DFT results

Within DFT-PBEsol, γ-VH2 [Fm-3m] is found to have a ρ of 4.868 g/cm³, an average nearest-neighbour interatomic distance of 1.804 angstrom, a length of lattice vector a of 4.165 angstrom and an average distance from the V site to its 8 nearest neighbors of 1.804 angstrom. Experimentally, it has a density of 4.55 g/cm³ and a = 4.271 Å (fcc).
MoAs [I41md] was studied in DFT-PBEsol, where its ρ equals 8.918 g/cm³, its average nearest-neighbour interatomic distance equals 2.536 angstrom, its length of lattice vector a equals 3.327 angstrom, its cell length c equals 11.50 angstrom and its average distance from the Mo site to its 6 nearest neighbors equals 2.539 angstrom.
Within DFT-PBE, monoclinic HfO2 [P21/c, No. 14] is found to have a ρ of 9.850 g/cm³, an average nearest-neighbour interatomic distance of 2.087 angstrom, a length of lattice vector a of 5.161 angstrom, a b-axis lattice constant of 5.212 angstrom, a cell length c of 5.353 angstrom and an interaxial angle β in the conventional cell of 99.66 degrees. In the lab, it shows a density of 10.108 g/cm³ (monoclinic, baddeleyite type, 298 K, X-ray density) and a = 5.116, b = 5.172, c = 5.295 Å (on the paper's own axes).
Within PBE+D3(BJ), NbMo2WSe8 [P-6m2, No. 187] is found to have a ρ of 7.593 g/cm³, an average nearest-neighbour interatomic distance of 2.544 angstrom, a length of lattice vector a of 3.312 angstrom, a cell length c of 25.34 angstrom and an average distance from the Nb site to its 6 nearest neighbors of 2.572 angstrom.
NbZrF6 [Fm-3m, No. 225] was studied in DFT-r2SCAN, where its ρ equals 3.447 g/cm³, its average nearest-neighbour interatomic distance equals 2.069 angstrom, its length of lattice vector a equals 8.313 angstrom and its average distance from the Nb site to its 6 nearest neighbors equals 2.090 angstrom.
W3MoS8 [Pmm2, No. 25] was studied in PBE+D3(BJ), where its ρ equals 7.198 g/cm³, its average nearest-neighbour interatomic distance equals 2.404 angstrom, its length of lattice vector a equals 3.153 angstrom, its b-axis lattice constant equals 12.11 angstrom, its cell length c equals 5.461 angstrom and its average distance from the Mo site to its 6 nearest neighbors equals 2.403 angstrom.
Within DFT-PBE, PtCs2Br6 [Fm-3m, No. 225] is found to have a ρ of 4.624 g/cm³, an average nearest-neighbour interatomic distance of 2.821 angstrom, a length of lattice vector a of 11.05 angstrom and an average distance from the Cs site to its 12 nearest neighbors of 3.917 angstrom. Experiment gives it a = 10.67 Å (K2PtCl6 type).
Within PBE+D3(BJ), MoSeS [P-6m2, No. 187] is found to have a ρ of 6.195 g/cm³, an average nearest-neighbour interatomic distance of 2.454 angstrom, a length of lattice vector a of 3.211 angstrom, a cell length c of 24.85 angstrom and an average distance from the Mo site to its 6 nearest neighbors of 2.464 angstrom.
Zn2Cd3MgO6 [P3m1, No. 156] (P3m1-ordered, unlike-pair fraction 12%) was studied in DFT-PBE, where its ρ equals 5.572 g/cm³, its average nearest-neighbour interatomic distance equals 2.062 angstrom, its length of lattice vector a equals 3.445 angstrom and its cell length c equals 34.12 angstrom.
Within DFT (LDA), SnC3Si [R3m] is found to have a ρ of 5.276 g/cm³, an average nearest-neighbour interatomic distance of 1.848 angstrom, a length of lattice vector a of 3.190 angstrom, a cell length c of 39.17 angstrom and an average distance from the C site to its 4 nearest neighbors of 1.936 angstrom.
Fe3Pd2 [R-3m, No. 166] was studied in DFT-PBE, where its ρ equals 9.257 g/cm³, its average nearest-neighbour interatomic distance equals 2.580 angstrom, its length of lattice vector a equals 2.742 angstrom, its cell length c equals 31.45 angstrom and its average distance from the Fe site to its 12 nearest neighbors equals 2.669 angstrom.
Within DFT-r2SCAN, Zn7S4Se3 [R3m] (R3m order with 43% unlike pairs) is found to have a ρ of 4.675 g/cm³, an average nearest-neighbour interatomic distance of 2.356 angstrom, a length of lattice vector a of 3.893 angstrom and a cell length c of 66.81 angstrom.
Within DFT-PBE, RhRu [Pm-3m, No. 221] is found to have a ρ of 11.74 g/cm³, an average nearest-neighbour interatomic distance of 2.656 angstrom, a length of lattice vector a of 3.067 angstrom and a minimum nearest-neighbour distance for Rh of 2.656 angstrom.
Within DFT-PBEsol, TiHfSiGe [Pm, No. 6] is found to have a ρ of 8.380 g/cm³, an average nearest-neighbour interatomic distance of 2.561 angstrom, a length of lattice vector a of 5.152 angstrom, a b-axis lattice constant of 3.734 angstrom, a cell length c of 6.740 angstrom and an interaxial angle β in the conventional cell of 90.69 degrees.
HfSi [Cmmm] was studied in DFT-PBEsol, where its ρ equals 10.12 g/cm³, its average nearest-neighbour interatomic distance equals 2.716 angstrom, its length of lattice vector a equals 3.861 angstrom, its cell length c equals 3.821 angstrom and its average distance from the Hf site to its 12 nearest neighbors equals 2.902 angstrom. Experiment gives HfSi (FeB type, Pnma) a density of 10.27 g/cm³.
Within DFT-PBE, YScInN3 [Pmmm] is found to have a ρ of 6.107 g/cm³, an average nearest-neighbour interatomic distance of 2.329 angstrom, a length of lattice vector a of 3.350 angstrom, a b-axis lattice constant of 4.741 angstrom, a cell length c of 9.953 angstrom and an average distance from the In site to its 6 nearest neighbors of 2.390 angstrom.
Within DFT-PBEsol, Fe2BaPSb [I4mm, No. 107] is found to have a ρ of 6.689 g/cm³, an average nearest-neighbour interatomic distance of 2.468 angstrom, a length of lattice vector a of 3.911 angstrom, a cell length c of 13.04 angstrom and an average distance from the Sb site to its 4 nearest neighbors of 2.474 angstrom.
Fe2CaPbO6 [P4/mmm, No. 123] was studied in DFT-PBE, where its ρ equals 6.683 g/cm³, its average nearest-neighbour interatomic distance equals 2.064 angstrom, its length of lattice vector a equals 3.835 angstrom, its cell length c equals 7.685 angstrom and its average distance from the Pb site to its 12 nearest neighbors equals 2.755 angstrom.
Within PBE+D3(BJ), WTaS3Te [P3m1, No. 156] is found to have a ρ of 8.322 g/cm³, an average nearest-neighbour interatomic distance of 2.491 angstrom, a length of lattice vector a of 3.314 angstrom, a cell length c of 12.35 angstrom and an average distance from the W site to its 3 nearest neighbors of 2.410 angstrom.
Within rev-vdW-DF2, CuGe2ZrO5 [P3m1, No. 156] is found to have a ρ of 4.710 g/cm³, an average nearest-neighbour interatomic distance of 2.023 angstrom, a length of lattice vector a of 3.200 angstrom, a cell length c of 15.11 angstrom and an average distance from the Zr site to its 6 nearest neighbors of 2.098 angstrom.
Ga4TeSe2S [P3m1, No. 156] was studied in PBE+D3(BJ), where its ρ equals 4.941 g/cm³, its average nearest-neighbour interatomic distance equals 2.467 angstrom, its length of lattice vector a equals 3.809 angstrom, its cell length c equals 15.96 angstrom and its average distance from the Ga site to its 4 nearest neighbors equals 2.485 angstrom.
Within DFT (LDA), SnCs2Cl6 [Fm-3m, No. 225] is found to have a ρ of 3.987 g/cm³, an average nearest-neighbour interatomic distance of 2.675 angstrom, a length of lattice vector a of 9.983 angstrom and an average distance from the Cs site to its 12 nearest neighbors of 3.530 angstrom. Measurements on it find a = 10.37 Å (K2PtCl6 type (J1_1)).
Within DFT-PBEsol, Mo2VLu [P2/m, No. 10] is found to have a ρ of 10.49 g/cm³, an average nearest-neighbour interatomic distance of 2.649 angstrom, a length of lattice vector a of 2.846 angstrom, a b-axis lattice constant of 4.250 angstrom, a cell length c of 5.544 angstrom and an interaxial angle β in the conventional cell of 99.47 degrees.
Within DFT-PBEsol, Zr2HfS6 [I4/mmm, No. 139] is found to have a ρ of 5.207 g/cm³, an average nearest-neighbour interatomic distance of 2.668 angstrom, a length of lattice vector a of 4.365 angstrom, a cell length c of 18.52 angstrom and an average distance from the S site to its 4 nearest neighbors of 2.673 angstrom.